First-principles data

Task: estimate the r2SCAN+U+rVV10 result for SrNiO2 (space group Cmcm, No. 63).
Answer: atomic volume 13.6 Å³ per atom
In experiments on SrNiO2 (Cmcm), the volume is 14.34 Å³/atom (diffraction).

Q: What does DFT-r2SCAN give for CaCdO2 (space group I4_1/amd, No. 141)?
A: The atomic volume is 13.3 Å³ per atom.

Q: What does DFT-r2SCAN give for YMgCu (space group P-62m, No. 189)?
A: The atomic volume is 21.3 Å³ per atom.

Task: estimate the r2SCAN+rVV10 result for Na2LuInO4 (space group R-3m).
Answer: atomic volume 12.6 Å³ per atom

Task: estimate the r2SCAN+rVV10 result for Rb3Au3Sb2 (space group R-3m).
Answer: atomic volume 32.2 Å³ per atom
As measured, Rb3Au3Sb2 (R-3m) has a volume of 32.49 Å³/atom (diffraction).

Task: estimate the DFT-HSE06 result for NaAgF4 (space group I4/mcm, No. 140).
Answer: atomic volume 13.8 Å³ per atom
Measurements on NaAgF4 (I4/mcm) find a volume of 13.50 Å³/atom (diffraction).

Q: What does DFT-r2SCAN give for Sc3FeC4 (space group Immm)?
A: The atomic volume is 11.2 Å³ per atom.
In the lab, Sc3FeC4 (Immm) shows a volume of 11.16 Å³/atom (293 K, diffraction).

Task: estimate the r2SCAN+rVV10 result for RbGaCl4 (space group Pnma, No. 62).
Answer: atomic volume 29.5 Å³ per atom
When RbGaCl4 (Pnma) is measured, the volume is 30.68 Å³/atom (293 K, diffraction).

Task: estimate the DFT-r2SCAN result for BaCa(BO3)F (space group P-62m, No. 189).
Answer: atomic volume 14.7 Å³ per atom

Q: What does r2SCAN+rVV10 give for NaSn (space group P4/mmm)?
A: The atomic volume is 25.2 Å³ per atom.
In experiments on NaSn (I41/acd), the volume is 29.73 Å³/atom (diffraction).

Q: What does DFT-r2SCAN give for CaLaO(BO3) (space group P-62m)?
A: The atomic volume is 13.6 Å³ per atom.

Task: estimate the DFT-r2SCAN result for K2SiOTe2 (space group Cmc2_1, No. 36).
Answer: atomic volume 32.2 Å³ per atom

Task: estimate the DFT-PBEsol result for RhBe2 (space group I4/mmm, No. 139).
Answer: atomic volume 9.7 Å³ per atom

Task: estimate the DFT-r2SCAN result for Sr3Nb6Si4O26 (space group Pmn2_1, No. 31).
Answer: atomic volume 13.6 Å³ per atom

Task: estimate the DFT-r2SCAN result for Cu8P (space group I4/mmm, No. 139).
Answer: atomic volume 11.6 Å³ per atom

Q: What does rev-vdW-DF2 give for PdBrCl (space group P3m1, No. 156)?
A: The atomic volume is 25.8 Å³ per atom.

Q: What does rev-vdW-DF2 give for CsBiF4 (space group P2_1, No. 4)?
A: The atomic volume is 20.9 Å³ per atom.

Q: What does r2SCAN+rVV10 give for TlTaO2I2 (space group P4/mmm, No. 123)?
A: The atomic volume is 25.2 Å³ per atom.

Task: estimate the DFT-r2SCAN result for ScZr3Fe8 (space group R3m).
Answer: atomic volume 14.8 Å³ per atom

Q: What does r2SCAN+rVV10 give for PbGaI5 (space group P4/n, No. 85)?
A: The atomic volume is 41.9 Å³ per atom.

Q: What does DFT-r2SCAN give for PbBrCl3 (space group C2/m, No. 12)?
A: The atomic volume is 30.0 Å³ per atom.

Task: estimate the DFT-PBE result for NaGeP (space group P6_3mc, No. 186).
Answer: atomic volume 22.6 Å³ per atom

Q: What does DFT-r2SCAN give for KGaSnO4 (space group Pna2_1, No. 33)?
A: The atomic volume is 16.7 Å³ per atom.

Task: estimate the optB86b-vdW result for Li2MgBiH (space group Immm, No. 71).
Answer: atomic volume 17.5 Å³ per atom